First-principles data

Crystal  Space group  Case  experimental value  Method  Remark  Result
Li5PS4Cl2  Amm2  -  -  DFT-r2SCAN  -  density 1.97 g/cm³; energy above competing phases 19 meV/atom; cohesive energy 3.54 eV/atom
Th3Ga2S2  R-3m  -  -  r2SCAN, Reuss's bound at 300 K  -  Reuss bulk modulus at 300 K by r2SCAN 105.0 GPa
MgCoCuZn2As3  Pmm2  -  -  r2SCAN+rVV10  -  volume 17 Å³ per atom
FeMoO3  C2/m  -  -  r2SCAN+U  -  energy above competing phases 24 meV/atom
Ge2Se5  I4_1/acd  -  -  r2SCAN+rVV10  -  energy of formation -0.2 eV per atom
chalcopyrite CuGaS2  -  -  volume 18.75 Å³/atom (diffraction)  DFT-r2SCAN  -  volume 19 Å³ per atom
LiVWO6  P-1  -  -  r2SCAN+rVV10  -  net moment 0.0 μB per atom
CaVN2  R-3m  -  -  DFT-PBEsol  -  theoretical band gap 0.0 eV
Li11Ni13O32 (02-21) surface  R32  -  -  DFT-r2SCAN  -  surface energy 1.4 J/m²
Ga2V5S8  P1  (043) surface  -  DFT-r2SCAN  perhaps lowered by a distortion  surface energy 0.8 J/m²
FeP3N6  C2  -  -  r2SCAN+rVV10  -  net moment 0.0 μB per atom
Cr3Si-type Nb3Al (221) surface  -  -  -  DFT-PBEsol  -  surface energy 2.3 J/m²
TaO2  P2_1/c  no spin  TaO2 (tetragonal, rutile-related): density 10.4 g/cm³  DFT-r2SCAN  -  density 10.11 g/cm³; cohesive energy 7.40 eV/atom
LaP2O6F  P-1  -  -  r2SCAN+rVV10  -  volume 13 Å³ per atom
Sc2Sn2O5  P2_1/c  -  -  r2SCAN+rVV10  -  energy of formation -2.8 eV per atom
Ag2Ir2O5  P2/m  -  -  DFT-r2SCAN  -  volume 12 Å³ per atom
IrWO5  Pnna  -  -  r2SCAN+rVV10  -  density 9.75 g/cm³; energy above competing phases 161 meV/atom; cohesive energy 5.91 eV/atom; states at Fermi level 0.32 per eV per atom
Lu2NiO4  P-1  -  -  r2SCAN+U  -  density 8.87 g/cm³
Cr2WO4Cl4  I41/amd  -  -  r2SCAN+U  -  density 2.90 g/cm³; energy above competing phases 55 meV/atom
BaNi2Cl6  P-1  -  -  r2SCAN+U  -  volume 28 Å³ per atom
CuS2  P2/m  -  -  r2SCAN+rVV10  -  net moment 0.0 μB per atom
GeRuO3  Cmc2_1  -  -  DFT-r2SCAN  -  volume 10 Å³ per atom
AuAlSi2  P3m1  -  -  DFT-r2SCAN  -  volume 19 Å³ per atom
Ca4AgO5  C2/m  -  -  DFT-r2SCAN  the magnetic order is undecided  net moment 0.1 μB per atom
Fe2SBr2  F222  -  -  r2SCAN+rVV10  -  theoretical band gap 0.8 eV
ZnSnP2  Pna2_1  -  -  DFT-r2SCAN  -  shear modulus 43 GPa; Young's modulus 108 GPa
V3FeCo4  Im-3m  -  -  r2SCAN+rVV10  -  density 7.81 g/cm³; energy above competing phases 67 meV/atom; cohesive energy 5.07 eV/atom; states at Fermi level 0.75 per eV per atom
CrSi2O5  C2/m  -  -  r2SCAN+U  -  largest atomic moment 2.90 μB; magnetisation 0.00 T; lead of parallel spins over the best other order -311 meV per magnetic atom
GaGeBi2  Pm  -  -  r2SCAN+rVV10  -  theoretical band gap 0.0 eV
Hf2Si3Bi2  P2_1/m  -  -  r2SCAN+rVV10  -  energy of formation -0.2 eV per atom
Na2MgMoO4  Pmn2_1  -  -  r2SCAN+U  -  energy of formation -2.2 eV per atom
Sb3S4  C2/m  -  -  r2SCAN+rVV10  -  density 4.63 g/cm³; energy above competing phases 13 meV/atom; cohesive energy 3.25 eV/atom